## Au$_{3}$P$_{3}$H$_{4}$ (C2/c)
r2SCAN meta-GGA results
formation energy per atom: -0.1 eV/atom

## fluorite-type PtAl2 (Fm-3m)
DFT (PBE) results
formation energy per atom: -0.9 eV/atom
measured: formation enthalpy -0.8706 eV/atom (quoted from the de Boer and Pretorius compilations)

## PbF$_{2}$ (Pnma)
r2SCAN meta-GGA results
formation energy per atom: -2.5 eV/atom
measured: PbF2 (orthorhombic, Pnma): formation enthalpy -666.5 kJ/mol (298 K)

## BiOF (Pbcm)
HSE06 hybrid DFT results
formation energy per atom: -1.8 eV/atom

## A-type Pr2O3 (P-3m1)
r2SCAN meta-GGA results
formation energy per atom: -3.6 eV/atom
measured: formation enthalpy -432.5 kcal/mol, or -3.751 eV/atom (hexagonal, 298 K)

## V$_{2}$F$_{9}$ (R$\bar{3}$)
r2SCAN+U results
formation energy per atom: -2.8 eV/atom

## TiW$_{4}$C$_{5}$ (R3m)
r2SCAN meta-GGA results
formation energy per atom: -0.3 eV/atom

## Re3N7 (P-421m), no spin
DFT (PBE) results
formation energy per atom: 0.4 eV/atom